Computed values

Y₂O₂(SO₄) (yttrium oxysulfate) [C2/c] | r2SCAN shifted to the HSE06 gap | refractive index at long wavelengths: 1.84 | electronic permittivity: 3.39 | refractive index at 589 nm: 1.86 | birefringence at long wavelengths: 0.052 | birefringence at 589 nm: 0.056 | Abbe number: 60
CaFe2(PO4)2(OH) [Pbam] | r2SCAN+U shifted to the HSE06 gap | refractive index at long wavelengths: 1.82 | electronic permittivity: 3.32 | refractive index at 589 nm: 1.90 | birefringence at long wavelengths: 0.033 | birefringence at 589 nm: 0.096 | onset of direct absorption at 1 per μm: 2.59 eV
Ag₂GeMgS₄ [Pmn2₁] | r2SCAN shifted to the HSE06 gap | refractive index at long wavelengths: 2.34 | electronic permittivity: 5.45 | refractive index at 589 nm: 2.49 | birefringence at long wavelengths: 0.084 | birefringence at 589 nm: 0.073 | onset of direct absorption at 1 per μm: 2.42 eV
Hg₂MgTe₃ [Cc] | r2SCAN+rVV10 shifted to the HSE06 gap | refractive index at long wavelengths: 2.96 | electronic permittivity: 8.74 | refractive index at 589 nm: 3.43 | birefringence at long wavelengths: 0.017 | birefringence at 589 nm: 0.112 | onset of direct absorption at 1 per μm: 1.09 eV
S₄SnY₂ [C2/m] | r2SCAN+rVV10 shifted to the HSE06 gap | refractive index at long wavelengths: 2.67 | electronic permittivity: 7.10 | refractive index at 589 nm: 3.09 | birefringence at long wavelengths: 0.148 | birefringence at 589 nm: 0.453 | onset of direct absorption at 1 per μm: 2.14 eV
Mg2Cd3Se5 [I-4m2] | r2SCAN+rVV10 shifted to the HSE06 gap | refractive index at long wavelengths: 2.31 | electronic permittivity: 5.33 | refractive index at 589 nm: 2.50 | birefringence at long wavelengths: 0.002 | birefringence at 589 nm: 0.020 | onset of direct absorption at 1 per μm: 2.29 eV
La₂N₂Pd [I4/mmm] | r2SCAN shifted to the HSE06 gap | refractive index at long wavelengths: 3.79 | electronic permittivity: 14.4 | refractive index at 589 nm: 3.34 | birefringence at long wavelengths: 0.789 | birefringence at 589 nm: 0.064 | onset of direct absorption at 1 per μm: 0.66 eV
Ca₄O₆Pt [R3̄c] | r2SCAN shifted to the HSE06 gap | refractive index at long wavelengths: 2.04 | electronic permittivity: 4.18 | refractive index at 589 nm: 2.09 | birefringence at long wavelengths: 0.040 | birefringence at 589 nm: 0.044 | Abbe number: 29
Cl₆FeK₂Mn [I4/m] | r2SCAN+U shifted to the HSE06 gap | refractive index at long wavelengths: 1.75 | electronic permittivity: 3.06 | refractive index at 589 nm: 1.78 | birefringence at long wavelengths: 0.018 | birefringence at 589 nm: 0.022 | Abbe number: 34
C₆H₁₀FNO₄ [P1̄] | r2SCAN+rVV10 shifted to the HSE06 gap | refractive index at long wavelengths: 1.57 | electronic permittivity: 2.47 | refractive index at 589 nm: 1.59 | birefringence at long wavelengths: 0.133 | birefringence at 589 nm: 0.143 | Abbe number: 56
Rb2PdI2Br4 [I4/mmm] | r2SCAN+rVV10 shifted to the HSE06 gap | refractive index at long wavelengths: 2.98 | electronic permittivity: 8.90 | birefringence at long wavelengths: 1.729 | birefringence at 589 nm: 1.088 | onset of direct absorption at 1 per μm: 1.48 eV | computed onset above band gap: 0.42 eV
BaSnRuO6 [P-31c] | r2SCAN shifted to the HSE06 gap | refractive index at long wavelengths: 2.27 | electronic permittivity: 5.16 | refractive index at 589 nm: 2.49 | birefringence at long wavelengths: 0.208 | birefringence at 589 nm: 0.315 | onset of direct absorption at 1 per μm: 1.74 eV
CsGdHgS₃ [Cmcm] | r2SCAN+rVV10 shifted to the HSE06 gap | refractive index at long wavelengths: 2.29 | electronic permittivity: 5.24 | refractive index at 589 nm: 2.42 | birefringence at long wavelengths: 0.185 | birefringence at 589 nm: 0.228 | Abbe number: 13
Ba₂BiCmO₆ [P2₁/c] | r2SCAN shifted to the HSE06 gap | refractive index at long wavelengths: 2.20 | electronic permittivity: 4.85 | refractive index at 589 nm: 2.38 | birefringence at long wavelengths: 0.032 | birefringence at 589 nm: 0.041 | onset of direct absorption at 1 per μm: 2.64 eV
C₉H₁₃Cl₂CoNS₂ [P1̄] | r2SCAN+rVV10 shifted to the HSE06 gap | refractive index at long wavelengths: 1.75 | electronic permittivity: 3.07 | refractive index at 589 nm: 1.78 | birefringence at long wavelengths: 0.090 | birefringence at 589 nm: 0.097 | Abbe number: 36
C₁₈H₂₈CoN₆O₁₂ [P1̄] | r2SCAN+rVV10 shifted to the HSE06 gap | refractive index at long wavelengths: 1.63 | electronic permittivity: 2.67 | refractive index at 589 nm: 1.66 | birefringence at long wavelengths: 0.277 | birefringence at 589 nm: 0.302 | Abbe number: 38
Fe3OF5 [Pmn21] | r2SCAN+U shifted to the HSE06 gap | refractive index at long wavelengths: 1.75 | electronic permittivity: 3.07 | refractive index at 589 nm: 1.83 | birefringence at long wavelengths: 0.134 | birefringence at 589 nm: 0.220 | onset of direct absorption at 1 per μm: 2.69 eV
CoMnSc2O6 [P21/c] | r2SCAN+U shifted to the HSE06 gap | refractive index at long wavelengths: 2.37 | electronic permittivity: 5.60 | refractive index at 589 nm: 2.52 | birefringence at long wavelengths: 0.101 | birefringence at 589 nm: 0.134 | Abbe number: 9.6
AtPSr₂ [R3̄m] | r2SCAN+rVV10 shifted to the HSE06 gap | refractive index at long wavelengths: 2.36 | electronic permittivity: 5.55 | refractive index at 589 nm: 2.61 | birefringence at long wavelengths: 0.014 | birefringence at 589 nm: 0.027 | onset of direct absorption at 1 per μm: 2.45 eV
Rb2CeAcSe4 [P2/m] | r2SCAN+rVV10 shifted to the HSE06 gap | refractive index at long wavelengths: 2.03 | electronic permittivity: 4.10 | refractive index at 589 nm: 2.08 | birefringence at long wavelengths: 0.085 | birefringence at 589 nm: 0.099 | Abbe number: 24
CaCsH₄Rb [I4mm] | r2SCAN shifted to the HSE06 gap | refractive index at long wavelengths: 1.68 | electronic permittivity: 2.83 | refractive index at 589 nm: 1.73 | birefringence at long wavelengths: 0.001 | birefringence at 589 nm: 0.002 | Abbe number: 20
BaCaAgF7 [P21/c] | r2SCAN shifted to the HSE06 gap | refractive index at long wavelengths: 1.70 | electronic permittivity: 2.89 | refractive index at 589 nm: 1.77 | birefringence at long wavelengths: 0.056 | birefringence at 589 nm: 0.076 | Abbe number: 9.6
NaMnF₃ (sodium manganese trifluoride) [Pnma] | r2SCAN+U shifted to the HSE06 gap | refractive index at long wavelengths: 1.45 | electronic permittivity: 2.09 | refractive index at 589 nm: 1.46 | birefringence at long wavelengths: 0.003 | birefringence at 589 nm: 0.003 | Abbe number: 70; vs observed: refractive index 1.425 (powder, at 589 nm, grain immersion in white light)
Bi₂₅O₄₀V [C2] | r2SCAN shifted to the HSE06 gap | refractive index at long wavelengths: 2.36 | electronic permittivity: 5.55 | refractive index at 589 nm: 2.47 | birefringence at long wavelengths: 0.003 | birefringence at 589 nm: 0.004 | Abbe number: 16